[PET-OMat-S (machine-learned potential)] HfWTi3C5 (R3m, #160): shear modulus (Hill average) = 177.8 GPa, Young's modulus (Hill average) = 436.1 GPa, elastic constant C11 = 499.4 GPa, elastic constant C12 = 146.8 GPa, elastic constant C13 = 156.6 GPa, elastic constant C33 = 473.1 GPa
[MACE-MPA-0 (machine-learned potential)] Co4TiZrSi4 (C2/m): shear modulus (Hill average) = 96.47 GPa, Young's modulus (Hill average) = 247.1 GPa, Poisson's ratio (Hill average) = 0.281, longitudinal speed of sound in a polycrystal = 7.206 km/s, transverse speed of sound in a polycrystal = 3.978 km/s, elastic Debye temperature = 557.4 K
[PET-OMAD-S (machine-learned potential)] Nb2AsP (Imm2, #44): shear modulus (Hill average) = 85.03 GPa, Young's modulus (Hill average) = 218.0 GPa
[MACE-MPA-0 (machine-learned potential)] Sn2LaNbO6 (C2/m, #12): shear modulus (Hill average) = 37.57 GPa, Young's modulus (Hill average) = 97.53 GPa, Poisson's ratio (Hill average) = 0.298, longitudinal speed of sound in a polycrystal = 4.727 km/s, transverse speed of sound in a polycrystal = 2.536 km/s, elastic Debye temperature = 334.2 K
[MACE-MPA-0 (machine-learned potential)] Ga4PAsSb2 (I-4, #82): shear modulus (Hill average) = 31.01 GPa, Young's modulus (Hill average) = 78.63 GPa, elastic constant C11 = 82.04 GPa, elastic constant C12 = 44.27 GPa, elastic constant C13 = 44.19 GPa, elastic constant C33 = 79.15 GPa
[PET-OMat-S (machine-learned potential)] AlTaC2 (P3m1, #156): shear modulus (Hill average) = 35.35 GPa, Young's modulus (Hill average) = 99.21 GPa, elastic constant C11 = 204.4 GPa, elastic constant C12 = 166.5 GPa, elastic constant C13 = 136.9 GPa, elastic constant C33 = 247.0 GPa
[rev-vdW-DF2] BeCl2 (beryllium dichloride) (P-3m1, #164): shear modulus (Hill average) = 16.03 GPa, Young's modulus (Hill average) = 41.78 GPa, energy relative to the Ibam structure = 228.2 meV/atom, Poisson's ratio (Hill average) = 0.303
[MACE-MPA-0 (machine-learned potential)] YScInN3 (Imm2, #44): shear modulus (Hill average) = 105.8 GPa, Young's modulus (Hill average) = 263.4 GPa, Poisson's ratio (Hill average) = 0.244, longitudinal speed of sound in a polycrystal = 7.131 km/s, transverse speed of sound in a polycrystal = 4.147 km/s, elastic Debye temperature = 581.4 K
[SevenNet-l3i5 (machine-learned potential)] LaLuAl2O6 (P21/c, #14): shear modulus (Hill average) = 53.93 GPa, Young's modulus (Hill average) = 140.0 GPa, Poisson's ratio (Hill average) = 0.298, longitudinal speed of sound in a polycrystal = 5.618 km/s, transverse speed of sound in a polycrystal = 3.013 km/s, elastic Debye temperature = 426.4 K
[DFT (LDA)] cubic indium mononitride: shear modulus (Hill average) = 55.35 GPa, Young's modulus (Hill average) = 147.2 GPa, Poisson's ratio (Hill average) = 0.330, Vickers hardness (empirical estimate) = 8.358 GPa, longitudinal speed of sound in a polycrystal = 5.582 km/s, transverse speed of sound in a polycrystal = 2.813 km/s [lab value: InN (P63mc): Vickers hardness = 11.2 GPa]
[PET-OMat-S (machine-learned potential)] Zr2SbSi3 (C2/m, #12): shear modulus (Hill average) = 53.89 GPa, Young's modulus (Hill average) = 138.6 GPa
[MACE-MPA-0 (machine-learned potential)] Sc2AlN3 (Immm): shear modulus (Hill average) = 143.4 GPa, Young's modulus (Hill average) = 353.0 GPa
[PET-MAD-S 1.6+D3(BJ) (machine-learned potential)] Cu2Al2S3Se (C2, #5): shear modulus (Hill average) = 31.86 GPa, Young's modulus (Hill average) = 84.66 GPa, Poisson's ratio (Hill average) = 0.328, longitudinal speed of sound in a polycrystal = 5.629 km/s, transverse speed of sound in a polycrystal = 2.845 km/s, elastic Debye temperature = 357.2 K
[PET-OMat-S (machine-learned potential)] CoNiAl2 (Pm, #6): shear modulus (Hill average) = 56.74 GPa, Young's modulus (Hill average) = 150.5 GPa, Poisson's ratio (Hill average) = 0.326, longitudinal speed of sound in a polycrystal = 6.180 km/s, transverse speed of sound in a polycrystal = 3.139 km/s, elastic Debye temperature = 452.9 K
[CHGNet 0.3.0 (machine-learned potential)] HfV3O8 (P2/m, #10): shear modulus (Hill average) = 63.65 GPa, Young's modulus (Hill average) = 172.3 GPa, Poisson's ratio (Hill average) = 0.354, longitudinal speed of sound in a polycrystal = 6.949 km/s, transverse speed of sound in a polycrystal = 3.306 km/s, elastic Debye temperature = 499.1 K
[PET-MAD-S 1.6 (machine-learned potential)] In2Ga3PSb4 (R3m): shear modulus (Hill average) = 25.28 GPa, Young's modulus (Hill average) = 64.39 GPa, elastic constant C11 = 80.32 GPa, elastic constant C12 = 28.56 GPa, elastic constant C13 = 27.55 GPa, elastic constant C33 = 100.7 GPa
[MACE-MPA-0 (machine-learned potential)] ScZnInO4 (R3m, #160): shear modulus (Hill average) = 50.08 GPa, Young's modulus (Hill average) = 133.7 GPa, elastic constant C11 = 218.7 GPa, elastic constant C12 = 130.9 GPa, elastic constant C13 = 79.54 GPa, elastic constant C33 = 204.5 GPa
[DFT-PBE] Mg2AsI (R3m, #160): shear modulus (Hill average) = 7.86 GPa, Young's modulus (Hill average) = 20.33 GPa, elastic constant C11 = 53.35 GPa, elastic constant C12 = 27.34 GPa, elastic constant C13 = 5.11 GPa
[MACE-MPA-0 (machine-learned potential)] Al2Ga2SbBi3 (Pm) (remark: doubtful: it relaxed to a cell whose proportions differ from the given one's by over 8%): shear modulus (Hill average) = 8.64 GPa, Young's modulus (Hill average) = 21.57 GPa, Poisson's ratio (Hill average) = 0.248, longitudinal speed of sound in a polycrystal = 2.017 km/s, transverse speed of sound in a polycrystal = 1.168 km/s, elastic Debye temperature = 123.0 K
[DFT-PBE] wurtzite HgSe (P63mc), on the lattice of CdSe: shear modulus (Hill average) = 12.44 GPa, Young's modulus (Hill average) = 34.45 GPa, elastic constant C11 = 67.87 GPa, elastic constant C12 = 45.21 GPa, elastic constant C13 = 36.31 GPa, elastic constant C33 = 77.89 GPa [lab value: unstrained HgSe (F-43m): shear modulus = 14.8 GPa (isotropic average of measured elastic constants)]
[DFT (LDA)] GeSnO3 (Pm-3m): shear modulus (Hill average) = 79.93 GPa, Young's modulus (Hill average) = 209.4 GPa, elastic constant C11 = 341.3 GPa, elastic constant C12 = 105.0 GPa, elastic constant C44 = 61.25 GPa
[MACE-MPA-0 (machine-learned potential)] Pt2Fe3 (Immm, #71): shear modulus (Hill average) = 68.93 GPa, Young's modulus (Hill average) = 186.0 GPa, Poisson's ratio (Hill average) = 0.349, longitudinal speed of sound in a polycrystal = 4.691 km/s, transverse speed of sound in a polycrystal = 2.258 km/s, elastic Debye temperature = 315.8 K
[MACE-MPA-0 (machine-learned potential)] Ti6GaPb (Pm-3, #200): shear modulus (Hill average) = 40.49 GPa, Young's modulus (Hill average) = 107.6 GPa, elastic constant C11 = 167.3 GPa, elastic constant C12 = 73.48 GPa, elastic constant C44 = 36.70 GPa, Poisson's ratio (Hill average) = 0.329
[GFN1-xTB (tight binding)] β-silver monoiodide (P63mc, #186): shear modulus (Hill average) = 9.39 GPa, Young's modulus (Hill average) = 26.20 GPa, elastic constant C11 = 54.38 GPa, elastic constant C12 = 36.11 GPa, elastic constant C13 = 33.13 GPa [lab value: shear modulus = 4.39 GPa (wurtzite, 298 K, Hill average of measured single-crystal constants, ultrasonic pulse), Young's modulus = 12 GPa (β), C11 = 29.3 GPa (β, single crystal, 298 K, constant electric field), C12 = 21.3 GPa (295 K), C13 = 19.6 GPa (β, single crystal, 298 K, constant electric field)]
[DFT-r2SCAN] CdHg4S5 (I-4m2, #119): shear modulus (Hill average) = 15.02 GPa, Young's modulus (Hill average) = 41.54 GPa, elastic constant C11 = 85.18 GPa, elastic constant C12 = 38.48 GPa, elastic constant C13 = 53.59 GPa, elastic constant C33 = 68.86 GPa
[PBE+D3(BJ)] CdSnBr6 (R3, #146): shear modulus (Hill average) = 6.97 GPa, Young's modulus (Hill average) = 17.77 GPa, elastic constant C11 = 30.82 GPa, elastic constant C12 = 13.01 GPa, elastic constant C13 = 4.58 GPa
[PET-OMat-S (machine-learned potential)] TaAs (tantalum monoarsenide) (P-6m2, #187): shear modulus (Hill average) = 100.7 GPa, Young's modulus (Hill average) = 251.9 GPa, elastic constant C11 = 235.8 GPa, elastic constant C12 = 101.4 GPa, elastic constant C13 = 137.0 GPa, elastic constant C33 = 326.9 GPa
[CHGNet 0.3.0 (machine-learned potential)] CsSrBr3 (cesium strontium bromide) (Pm-3m, #221), at the lattice parameters of CsCaBr3: shear modulus (Hill average) = 5.51 GPa, Young's modulus (Hill average) = 15.63 GPa, elastic constant C11 = 65.78 GPa, elastic constant C12 = 15.45 GPa, elastic constant C44 = 0.42 GPa, Poisson's ratio (Hill average) = 0.419
[MACE-MPA-0 (machine-learned potential)] TaWCN (Pmm2, #25): shear modulus (Hill average) = 114.3 GPa, Young's modulus (Hill average) = 304.5 GPa
[MACE-MPA-0 (machine-learned potential)] Al2PSb (P-4m2, #115): shear modulus (Hill average) = 34.45 GPa, Young's modulus (Hill average) = 89.13 GPa, elastic constant C11 = 122.0 GPa, elastic constant C12 = 38.56 GPa, elastic constant C13 = 56.19 GPa, elastic constant C33 = 102.2 GPa
[PET-MAD-S 1.6+D3(BJ) (machine-learned potential)] In4Te2SeS (P3m1, #156): shear modulus (Hill average) = 14.78 GPa, Young's modulus (Hill average) = 37.72 GPa, elastic constant C11 = 62.20 GPa, elastic constant C12 = 21.75 GPa, elastic constant C13 = 13.82 GPa, elastic constant C33 = 38.77 GPa
[SevenNet-0 (machine-learned potential)] Ca2ZnO2Cl2 (I4/mmm): shear modulus (Hill average) = 31.68 GPa, Young's modulus (Hill average) = 81.34 GPa, elastic constant C11 = 142.0 GPa, elastic constant C12 = 84.14 GPa, elastic constant C13 = 33.87 GPa, elastic constant C33 = 59.86 GPa